DFT results

When δ′-NbN [P63/mmc] is calculated with PBE, the ρ is 8.335 g cm⁻³, the cell length a is 2.976 Å and the average of the 6 shortest interatomic distances from the Nb site is 2.209 Å. Experimentally, it has a = 2.968, c = 5.535 Å (δ', anti-NiAs type, nominal formula, NbNx). Experimentally, NbN (B1 (NaCl), Fm-3m) has a density of 8.43 g/cm³.

We ran PBE+D3(BJ) on AlBAs2 [P-6m2] and found that its ρ is 3.711 g cm⁻³, its average nearest-neighbour interatomic distance is 2.190 Å, its cell length a is 3.794 Å, its c lattice constant is 6.735 Å and its average of the 3 shortest interatomic distances from the As site is 2.190 Å.

We ran LDA on VPb2InO6 [Amm2] and found that its ρ is 8.239 g cm⁻³, its average nearest-neighbour interatomic distance is 1.949 Å, its cell length a is 7.521 Å, its unit-cell parameter b is 5.912 Å, its c lattice constant is 6.130 Å and its average of the 6 shortest interatomic distances from the In site is 2.149 Å.

When Mo2Hf2Se5Te3 [P3m1] is calculated with PBE+D3(BJ), the ρ is 7.880 g cm⁻³, the average nearest-neighbour interatomic distance is 2.651 Å, the cell length a is 3.489 Å, the c lattice constant is 26.51 Å and the average of the 6 shortest interatomic distances from the Hf site is 2.752 Å.

We ran PBEsol on Cd7MgO8 [P3m1] and found that its ρ is 6.245 g cm⁻³, its average nearest-neighbour interatomic distance is 2.143 Å, its cell length a is 3.560 Å, its c lattice constant is 22.75 Å and its average of the 4 shortest interatomic distances from the Cd site is 2.180 Å.

When Pd2PBr [P-6m2] is calculated with rev-vdW-DF2, the ρ is 6.295 g cm⁻³, the average nearest-neighbour interatomic distance is 2.387 Å, the cell length a is 4.064 Å and the first-shell ⟨d⟩ at the Pd site is 2.434 Å.

We ran PBEsol on ScIn2AlO6 [R3] (R3 order with 46% unlike pairs) and found that its ρ is 5.860 g cm⁻³, its average nearest-neighbour interatomic distance is 1.989 Å, its cell length a is 5.276 Å and its c lattice constant is 28.04 Å.

We ran PBE on Ga8Te3Se2S3 [P4mm] and found that its ρ is 5.084 g cm⁻³, its average nearest-neighbour interatomic distance is 2.839 Å, its cell length a is 3.380 Å, its c lattice constant is 34.16 Å and its first-shell ⟨d⟩ at the Ga site is 3.241 Å.

When calcite-type ScBO3 is calculated with r2SCAN, the ρ is 3.439 g cm⁻³, the average nearest-neighbour interatomic distance is 1.528 Å, the cell length a is 4.763 Å, the c lattice constant is 15.30 Å and the average of the 6 shortest interatomic distances from the Sc site is 2.127 Å. As measured, it has a density of 3.47 g/cm³ (calcite, X-ray) and a = 4.759, c = 15.321 Å (calcite type).

We ran PBEsol on Mg3CdF8 [C2/m] and found that its ρ is 3.915 g cm⁻³, its average nearest-neighbour interatomic distance is 2.005 Å, its cell length a is 9.370 Å, its unit-cell parameter b is 6.359 Å, its c lattice constant is 4.803 Å and its ∠(a, c) of the conventional cell is 90.72 deg.

We ran r2SCAN on ScCs3Cl6 [Fm-3m] and found that its ρ is 2.917 g cm⁻³, its average nearest-neighbour interatomic distance is 2.876 Å, its cell length a is 11.43 Å and its first-shell ⟨d⟩ at the Cs site is 3.893 Å. When it is measured, a = 11.127 Å (293 K, diffraction).

We ran PBE on Co2NiSi6 [Cmmm] and found that its ρ is 4.926 g cm⁻³, its average nearest-neighbour interatomic distance is 2.317 Å, its cell length a is 5.373 Å, its unit-cell parameter b is 16.14 Å and its c lattice constant is 5.367 Å.

We ran PBEsol on HfZrBa2O6 [P4/mmm] and found that its ρ is 7.318 g cm⁻³, its average nearest-neighbour interatomic distance is 2.253 Å, its cell length a is 4.172 Å, its c lattice constant is 8.347 Å and its average of the 6 shortest interatomic distances from the Hf site is 2.081 Å.

We ran PBEsol on Zn2SSe [P-4m2] and found that its ρ is 4.830 g cm⁻³, its average nearest-neighbour interatomic distance is 2.361 Å, its cell length a is 3.889 Å, its c lattice constant is 5.498 Å and its average of the 4 shortest interatomic distances from the Zn site is 2.382 Å.

We ran PBEsol on ZnMg3Se4 [P3m1] and found that its ρ is 3.742 g cm⁻³, its average nearest-neighbour interatomic distance is 2.518 Å, its cell length a is 4.147 Å, its c lattice constant is 13.54 Å and its average of the 4 shortest interatomic distances from the Mg site is 2.555 Å.

We ran PBEsol on WZrYbO6 [P4mm] and found that its ρ is 7.387 g cm⁻³, its cell length a is 3.885 Å, its c lattice constant is 8.102 Å and its average of the 6 shortest interatomic distances from the Zr site is 2.080 Å.